DFT results

- orthorhombic LaFeO3 (No. 62): r2SCAN0 unit-cell parameter a 5.548 Å, unit-cell edge length b 7.822 Å, c-axis lattice parameter 5.527 Å [experiment: a = 3.92 Å (perovskite, on the paper's own axes)]
- defect chalcopyrite ZnIn2Te4: DFT (PBE) unit-cell parameter a 6.248 Å, c-axis lattice parameter 12.618 Å [experiment: a = 6.122, c = 12.24 Å (defect chalcopyrite, 298 K)]
- monoclinic TaNi3: r2SCAN-L unit-cell parameter a 4.530 Å, unit-cell edge length b 5.111 Å, c-axis lattice parameter 8.619 Å, angle β between lattice vectors a and c 100.82 ° [experiment: a = 4.532, b = 5.125, c = 8.632 Å (quoted cell, on the paper's own axes)]
- cubic perovskite CsCaCl3: revTPSS unit-cell parameter a 5.434 Å [experiment: a = 5.399 Å (cubic perovskite, 260 K, neutron powder diffraction)]
- perovskite MgNi3C: rVV10 unit-cell parameter a 3.839 Å [experiment: a = 3.812 Å (powder)]
- CaC2 (No. 139): DFT (PBE) unit-cell parameter a 3.888 Å, c-axis lattice parameter 6.387 Å [experiment: a = 3.89, c = 6.38 Å]
- hcp Tc (P63/mmc): r2SCAN+rVV10 unit-cell parameter a 2.730 Å, c-axis lattice parameter 4.371 Å [experiment: a = 2.741, c = 4.397 Å (hcp)]
- CaSi2B2O8 (Pnma): PBE+D3 unit-cell parameter a 8.047 Å, unit-cell edge length b 7.761 Å, c-axis lattice parameter 8.799 Å [experiment: a = 8.038, b = 7.73, c = 8.752 Å (diffraction, on the paper's own axes)]